Computed values

PET-OMAD-S (machine-learned potential) predicts that ScGa<sub>3</sub>In<sub>2</sub>N<sub>6</sub> (P3m1, no. 156) (remark: without LO-TO splitting) has a highest zone-center phonon of 682 cm-1. rev-vdW-DF2 predicts that NiPS3 (C2/m) (+5.4% shear strain between [010] and [001]) has a calculated band gap of 0.38 eV. Measurements on NiPS3 (C2/m) find an optical gap of 1.8 eV (roughly, the onset of absorption above weak d–d peaks, between 10 and 400 K, by spectroscopic ellipsometry, on a single crystal). PBEsol predicts that zinc-blende Si<sub>0.5</sub>Ge<sub>0.5</sub> (F-43m, no. 216) has a longitudinal speed of sound in a polycrystal of 6.329 km/s, a transverse speed of sound in a polycrystal of 3.822 km/s and an elastic Debye temperature of 454.2 K. LAK gives MoSiC<sub>2</sub> (P-4m2, no. 115) a formation energy of 0.42 eV/atom. PET-MAD-S 1.6 (machine-learned potential) predicts that monoclinic ZrVMoSi₆ (P2) has a volume of 14.0 Å³/atom. PBEsol gives AlIn<sub>2</sub>ScO<sub>6</sub> (R3, no. 146) (remark: doubtful) a hole mass (harmonic mean over directions) of 2.259 m_e. rigid-ion Morse (force field) predicts that Ti<sub>2</sub>Ba<sub>3</sub>O<sub>7</sub> (Fmm2, no. 42) (+1% (001) biaxial strain) (remark: doubtful) has a volume of 14.5 Å³/atom. PBEsol predicts that AgNaO (P4/mmm) (at 2.5 GPa) has a volume of 14.7 Å³/atom. In the lab, AgNaO (I-4m2) at ambient pressure shows a volume of 17.37 Å³/atom (diffraction).